First-principles data

With PET-MAD-S 1.6 (machine-learned potential), we obtain for GePbS$_{4}$ in I-4 a modulus of rigidity (Hill average) of 9.53 GPa, a Hill-averaged Young's modulus of 24.19 GPa, an elastic modulus C$_{11}$ of 28.87 GPa, an elastic modulus C$_{12}$ of 3.73 GPa, an elastic modulus C$_{13}$ of 19.03 GPa and an elastic modulus C$_{33}$ of 32.80 GPa. With HSE, we obtain for ordered CaMgSe$_{1.5}$S$_{0.5}$ in Amm2 (remark: doubtful: the cell and its end members may not have kept one structure) an alloy formation enthalpy from the Cmcm parent compounds CaMgS$_{2}$ and CaMgSe$_{2}$ of 5.422 meV per atom. Calculations on YNi3Cu2 in P6/mmm with BEEF-vdW yield a N(E) within ~0.2 eV of E$_{F}$ of 0.697 states/eV per atom. With r²SCAN, we obtain for HfGaAs in P4/nmm a mean atomic volume of 19 A^3/atom. With GGA-PBEsol, we obtain for ordered In$_{0.2}$Al$_{0.8}$P in R3m (under biaxial strain of +0.5% in the (0001) plane) (remark: without LO-TO splitting) a highest-frequency Γ mode without LO–TO splitting of 463 cm⁻¹. Calculations on ordered Rb$_{0.5}$K$_{0.5}$CaP in P4mm (constrained to the RbKCa$_{2}$As$_{2}$ lattice) with vdW-DF3-opt2 yield a calculated energy band gap of 1.2 eV. Experiment gives BaO2 (I4/mmm) a volume of 16.52 Å³/atom (diffraction). With PET-MAD-S 1.6 (machine-learned potential), we obtain for barium peroxide (BaO$_{2}$) in Pa-3 a mean atomic volume of 19 A^3/atom. When BaFBr (P4/nmm) is measured, the optical gap is 7.6 eV (excitation spectrum threshold). With AM05, we obtain for BaFBr in Pnma a calculated lowest direct band-gap energy E$_{dir}$ of 4.952 eV. Calculations on Fe2P2O7 in C2/m with LDA yield a net spin moment of 0.7 μB per atom. With PET-MAD-S 1.6 (machine-learned potential), we obtain for ordered NbW$_{0.25}$Mo$_{0.75}$ in P4/mmm an elastic modulus C$_{44}$ of 50.51 GPa, a Poisson's ratio (Voigt–Reuss–Hill average) of 0.324, a longitudinal wave velocity of the polycrystalline aggregate of 4.742 km/s, a polycrystalline shear wave velocity of 2.421 km/s and a θ$_{D}$^el of 314.6 K. Calculations on K$_{4}$AuCl$_{3}$ in Pm-3m with GGA-PBEsol yield a calculated energy band gap of 3.8 eV. With GGA-PBEsol, we obtain for ScAg$_{2}$InO$_{4}$ in P-3m1 an elastic modulus C$_{33}$ of 338.0 GPa, an elastic modulus C$_{44}$ of 12.14 GPa and a Poisson's ratio (Voigt–Reuss–Hill average) of 0.375.